Simulation summary

1. germanium(IV) sulfide (GeS2) (space group I-42d): DFT-r2SCAN stiffness matrix element C44 28.77 GPa, Poisson's ratio νH in the Hill approximation 0.224, polycrystalline P-wave velocity 3.844 km/s, polycrystalline transverse sound velocity 2.293 km/s, Debye temperature from elastic wave velocities 261.6 K; vs observed: GeS2 (amorphous): Debye temperature 170 K (low-temperature limit)
2. BaCaSeTe (space group P21/m): DFT-r2SCAN formation energy from the elements -2.1 eV per atom
3. MnSeS (space group P-3m1), 2 + 2 superlattice: mBEEF magnetic moment per atom 1.0 μB per atom
4. HfSnTe4 (space group P3m1), 1 + 1 superlattice: MACE-MPA-0 (machine-learned potential) (remark: doubtful: it relaxed to a cell whose proportions differ from the given one's by over 8%) formation energy from the elements -0.5 eV per atom
5. AlSbGa2Se4Te2 (space group R3m), 2 + 2 superlattice: HSE06+D3 theoretical density 5.351 g/cm^3, mean nearest-neighbour (NN) spacing 2.568 Å, lattice parameter a 3.912 Å, lattice constant c 120.7 Å, mean interatomic distance between aluminum and its 6 nearest neighbouring atoms 2.679 Å, mean interatomic distance between antimony and its 6 nearest neighbouring atoms 2.894 Å
6. Sr4GeSi3 (space group Pmm2): HSE12s+SOC mean density of states in a window of roughly ±0.4 eV centred on EF 0.306 states/eV per atom
7. Zn2Si (space group Fm-3m): DFT-PBEsol compression modulus 83 GPa
8. Co2NiCuIn4 (space group Pmm2): SevenNet-0 (machine-learned potential) Hill-averaged shear modulus GH 15.35 GPa, E_VRH 44.14 GPa, highest Gamma-point phonon wavenumber of the calculated cell 209.3 1/cm, Poisson's ratio νH in the Hill approximation 0.438, polycrystalline P-wave velocity 3.885 km/s, polycrystalline transverse sound velocity 1.291 km/s
9. BiInAs2 (space group R3m): DFT (LDA) mean density of states in a window of roughly ±0.4 eV centred on EF 0.482 states/eV per atom
10. lutetium oxybromide (LuOBr), 2D sheet, two layers, parallel, Br over O: r2SCAN+D3(BJ) interlayer binding energy of the bilayer 0.252 J/m^2
11. LaBrClI (space group Pm), 1 + 1 superlattice: DFT-HSE06 me* 1.10 m_e
12. rock-salt niobium(IV) carbide: MS2 volume 11 Å3/atom; vs observed: volume 11.16 Å³/atom (diffraction)
13. Cd3MgSe2S2 (space group R3m), 2 + 2 superlattice: r2SCAN+D4 (remark: doubtful: it includes the strain energy of another functional's geometry) formation energy from the elements -1.0 eV per atom
14. Cs3RbSn4Bi2Sb2 (space group Cm), 1 + 1 superlattice: MACE-MPA-0 (machine-learned potential) formation energy from the elements -0.3 eV per atom
15. Zr4MnFeZn2 (space group P4/mmm), 1 + 1 superlattice: DFT-r2SCAN volume 17 Å3/atom
16. RuCoCuGa (space group P4mm): PET-OMat-S (machine-learned potential) Hill-averaged shear modulus GH 58.82 GPa, E_VRH 158.4 GPa, stiffness matrix element C11 186.7 GPa, stiffness matrix element C12 158.9 GPa, stiffness matrix element C13 158.0 GPa, stiffness matrix element C33 231.6 GPa
17. GaBiAl2O6 (space group R3), 2 + 2 superlattice: DFT-HSE06 calculated band gap 3.7 eV
18. Rb2Al2AsP (space group P2/c), 2 + 2 superlattice: DFT (LDA) (remark: doubtful: it includes the strain energy of another functional's geometry) formation energy from the elements -0.5 eV per atom
19. Co2ZrSiGe (space group Cmmm), 1 + 1 superlattice: BEEF-vdW (remark: doubtful: it includes the strain energy of another functional's geometry) formation energy from the elements -0.6 eV per atom
20. Hf2Al3 (space group Fdd2): DFT-PBEsol volume 18 Å3/atom
21. TaMoRu2Si2 (space group Pmm2), 2 + 2 superlattice: DFT-PBEsol formation energy from the elements -0.5 eV per atom
22. Ag2SnAsP (space group P2/c), 2 + 2 superlattice: DFT-r2SCAN volume 21 Å3/atom
23. KRbGd2Se2S2 (space group P2/m), 1 + 1 superlattice: MGGAC magnetic moment per atom 1.8 μB per atom
24. L12 ZrIr3 (space group Pm-3m): vdW-DF-C09 mean density of states in a window of roughly ±0.4 eV centred on EF 0.747 states/eV per atom
25. Hf2Ti2Te3Se3 (space group Pm), 1 + 1 superlattice: HSE12 calculated band gap 0.0 eV
26. NiPtCu6 (space group P4/nmm), 2 + 2 superlattice: BLYP (remark: doubtful: it includes the strain energy of another functional's geometry) formation energy from the elements 0.0 eV per atom
27. LiNbRuPb (space group F-43m): DFT-HSE06 formation energy from the elements -0.2 eV per atom
28. A15 Nb3Pt (space group Pm-3n): DFT-r2SCAN mean density of states in a window of roughly ±0.4 eV centred on EF 1.068 states/eV per atom
29. Rb4CuAgP2 (space group C2/m), 1 + 1 superlattice: DFT-PBEsol formation energy from the elements -0.3 eV per atom
30. cubic Laves phase LaOs2: PET-MAD-S 1.6 (machine-learned potential) Hill-averaged shear modulus GH 26.67 GPa, E_VRH 75.41 GPa, stiffness matrix element C11 178.5 GPa, stiffness matrix element C12 129.6 GPa, stiffness matrix element C44 28.27 GPa, Poisson's ratio νH in the Hill approximation 0.414
31. Au3GaSe4 (space group I-42m): DFT-HSE06 (remark: doubtful: it includes the strain energy of another functional's geometry) formation energy from the elements -0.1 eV per atom
32. zirconium titanate (ZrTiO4) (space group Pmma), 2 + 2 superlattice: SCAN+rVV10 volume 13 Å3/atom